Computed values

| Formula | Symmetry | Functional | Bulk modulus [GPa] | lab value |
|---|---|---|---|---|
| ordered Hf0.5Zr0.25Ti0.25N | C2/m | DFT (PBEsol) | 273 | - |
| ordered BiSbSe0.5S0.5Te2 | Cm | PET-OMAD-S (machine-learned potential) | 27 | - |
| Y3InO6 | Pc | MACE-MPA-0 (machine-learned potential) | 140 | - |
| Ca6As3BrCl2 | P31m | PET-OMat-S (machine-learned potential) | 32 | - |
| MnFe3Ni2 | P4/mmm | PET-OMat-S (machine-learned potential) | 142 | - |
| Cs3KAg2SbBi | Pm | PET-MAD-S 1.6 (machine-learned potential) | 15 | - |
| Sb4Se3Te3 | Pmn21 | PBE+D3(BJ) | 32 | - |
| Al5In3P3As2Sb3 | Pm | PET-OMAD-S (machine-learned potential) | 59 | - |
| L10 PdAu | P4/mmm | PET-OMat-S (machine-learned potential) | 149 | - |
| Al5GaPN5 | Cm | SevenNet-l3i5 (machine-learned potential) | 160 | - |
| MgGeO3 | Cm | MACE-MPA-0+D3(BJ) (machine-learned potential) | 120 | MgGeO3 (ilmenite, R-3): bulk modulus 195 GPa |
| Sr2SnSbP2 | P4mm | DFT (PBE) | 43 | - |
| ordered Hf1.5Ti0.5CN | P4mm | DFT (PBE) | 247 | - |
| ordered TiSi0.5Ge0.5 | Pmmm | PET-MAD-S 1.6 (machine-learned potential) | 125 | - |
| Cu3AgO2 | R-3m | MACE-MPA-0 (machine-learned potential) | 72 | - |
| SnSiO4 | C2221 | DFT (PBE) | 13 | - |
| Na3AuO | Pm-3m | DFT (PBE) | 37 | - |
| Ga3BNP3 | Amm2 | MACE-MPA-0 (machine-learned potential) | 66 | - |
| LuScSi2O7 | C2 | DFT (PBEsol) | 157 | - |
| ScInN2 | P4/mmm | DFT (PBEsol) | 188 | - |
| ordered In0.25Ga0.5Al0.25Sb0.5As0.5 | Cm | SevenNet-l3i5 (machine-learned potential) | 48 | - |
| BIn3Sb2As2 | Amm2 | PET-OMAD-S (machine-learned potential) | 54 | - |
| ordered PbZr0.5Ti0.5O3 | P4/mmm | DFT (PBEsol) | 179 | PbZr0.5Ti0.5O3 (alloy): bulk modulus 76 GPa (ceramic, sample possibly porous) |
| corundum-type In2O3 | - | DFT (PBE) | 150 | bulk modulus 215.1 GPa (hexagonal) |
| Co2AgCu | Cm | EAM (force field) | 140 | - |
| GaAl5P2As4 | Cm | DFT (PBE) | 71 | - |
| TiMo3N4 | P-3m1 | DFT-LDA | 374 | - |
| PtPd2NiSiGe3 | Pm | PET-OMat-S (machine-learned potential) | 131 | - |
| ordered Sn0.25Si0.25Ge0.5 | P-4m2 | PET-OMat-S (machine-learned potential) | 55 | - |
| Pb4SSeTe2 | C2/m | PET-OMAD-S (machine-learned potential) | 47 | - |
| wolframite InTaO4 | - | MACE-MPA-0 (machine-learned potential) | 164 | bulk modulus 179 GPa (powder, X-ray diffraction under pressure) |
| TiNbSi2 | Cmmm | PET-OMAD-S (machine-learned potential) | 147 | - |